Computed values

DFT-LDA predicts that ScGaMgO$_{4}$ (R3m) has a volume of 11 Å³ per atom.

r2SCAN meta-GGA gives Ag$_{2}$CuSnTe$_{4}$ (C2) a density of 6.106 g/cm³ and a mean distance to the nearest neighbour of 2.638 Å.

r2SCAN+D3(BJ)-ATM predicts that La$_{4}$YZr$_{3}$Bi$_{2}$Sb$_{2}$ (C2) has a calculated band gap of 0.0 eV.

HSE06 hybrid DFT predicts that silicon carbide (SiC) (P3m1) (+1% uniaxial strain along [1-100]) has a volume of 10 Å³ per atom. Measurements on unstrained SiC (27-layer polytype, R3m) find a volume of 10.34 Å³/atom (diffraction).

DFT (PBEsol) predicts that ErOCl (P4/nmm) has a density of 7.544 g/cm³, a mean distance to the nearest neighbour of 2.483 Å, a lattice constant a of 3.825 Å, a lattice constant c of 6.582 Å and a mean distance from the Er site to its 4 nearest neighbours of 2.222 Å. As measured, it has a = 3.88, c = 6.58 Å (α, PbFCl type).

r2SCAN meta-GGA predicts that AlB$_{2}$N$_{2}$P (Imm2) has a density of states within about 0.2 eV of the Fermi level of 0.115 states/eV per atom.

BEEF-vdW gives HfTiSe4 (C2) (remark: doubtful: it includes the strain energy of another functional's geometry) a formation energy of -1.2 eV per atom.

optPBE-vdW gives InScSe$_{2}$ (P4/mmm) a lowest optical phonon at the zone centre (negative if imaginary) of 51.46 cm⁻¹.